| Crystal | Symmetry | System | Method | Result | experiment |
|---|---|---|---|---|---|
| trigonal Bi$_2$MgO$_6$ | P321, #150 | - | hybrid DFT (HSE06) | calculated band gap E$_g$ 1.8 eV | Bi2MgO6 (P42/mnm): band gap = 1.8 eV (powder, optical band gap) |
| tetragonal ordered In$_{0.5}$Al$_{0.5}$N | I$\bar{4}$2d, #122 | - | hybrid DFT (HSE06) | calculated minimum vertical gap between the valence and conduction bands 2.57 eV | In0.5Al0.5N (alloy, wurtzite, P63mc): optical gap = 2.56 eV (film, sputtered on sapphire, degenerate n-type 10^20-10^21 cm-3, Burstein-Moss shifted) |
| rhombohedral C$_2$TaV$_2$ | R$\bar{3}$m, #166 | - | DFT (r2SCAN) | D$_{calc}$ 9.21 g/cm³; formation energy ΔE$_{cp}$ relative to the most competing phases 66 meV/atom; cohesive energy of the solid 7.10 eV per atom; electronic DOS g(E$_F$) 0.49 per eV per atom | - |
| orthorhombic Al$_5$Cu$_2$Li$_3$S$_{10}$ | Pna2$_1$, #33 | - | DFT (r2SCAN) | energy of the next band above the CBM at the same k-point, relative to the CBM 0.14 eV; minimum splitting between the top two valence bands near the VBM 0.00 eV; lowest hole effective mass in any crystal direction 1.79 m_e; energy separation between the VBM and the opposite-spin valence band edge 0.00 eV; energy separation to the next band at the valence band maximum 0.00 eV | - |
| triclinic La$_3$O$_{12}$SrTa$_2$V$_2$ | P1, #1 | neutral vacancy on the O sublattice ($\mathrm{v_{O}}$) | DFT (r2SCAN) | total magnetic moment difference (cell with one vacancy minus perfect cell) 2 μB | - |
| rhombohedral C$_7$Hf$_8$Tl$_2$ | R$\bar{3}$m, #166 | - | r2SCAN+rVV10 | D$_{calc}$ 13.00 g/cm³; formation energy ΔE$_{cp}$ relative to the most competing phases 54 meV/atom; cohesive energy of the solid 7.52 eV per atom; electronic DOS g(E$_F$) 0.41 per eV per atom | - |
| Ba10V6O25 | P-6 | - | the study of doping limits (r2SCAN+rVV10, against HSE06's band edges) | E$_C$ − E$_F$ at the n-type doping limit 0.75 eV | - |
| cubic As$_4$MgSc$_3$ | Pm$\bar{3}$m, #221 | - | DFT (r2SCAN) | mean atomic volume 21 A^3/atom | - |
| monoclinic Cu$_2$HgSeSnTe$_3$ | Cm, #8 | - | r2SCAN+rVV10 | mean atomic volume 28 A^3/atom | - |
| monoclinic GaGeO$_6$SrY | Pc, #7 | - | DD-r2SCANH with spin-orbit coupling | E$_g$^dir − E$_g$ (DD-r2SCANH) 0.05 eV | - |
| tetragonal Ba$_5$OSn$_3$ | I4/mcm, #140 | - | r2SCAN+rVV10 | D$_{calc}$ 5.16 g/cm³; formation energy ΔE$_{cp}$ relative to the most competing phases 80 meV/atom; cohesive energy of the solid 3.95 eV per atom; electronic DOS g(E$_F$) 0.40 per eV per atom | - |
| monoclinic RbCa$_2$Mo$_2$O$_8$(OH)·H$_2$O | Cc, #9 | - | DFT (r2SCAN) | hole polaron level depth (ε$_{pol}$ − E$_{VBM}$) 3.05 eV; self-trapped hole (STH) binding energy 1.42 eV; depth of the self-trapped hole level on O 3.05 eV | - |
| BiSb3S6 | P21/m | - | r2SCAN+rVV10 | D$_{calc}$ 4.97 g/cm³; formation energy ΔE$_{cp}$ relative to the most competing phases 33 meV/atom; cohesive energy of the solid 3.26 eV per atom | - |
| rhombohedral CoSi$_4$ | R$\bar{3}$m, #166 | - | DFT (r2SCAN) | mean atomic volume 15 A^3/atom | - |
| tetragonal O$_{14}$Se$_3$Zn$_4$ | I$\bar{4}$, #82 | - | hybrid DFT (HSE06) | net magnetic moment μ 0.0 μB per atom | - |
| trigonal Hf$_3$NSi$_3$TaW(21$\bar{3}$1) surface | P$\bar{3}$1m, #162 | - | DFT (r2SCAN) | surface formation energy 2.5 J m⁻² | - |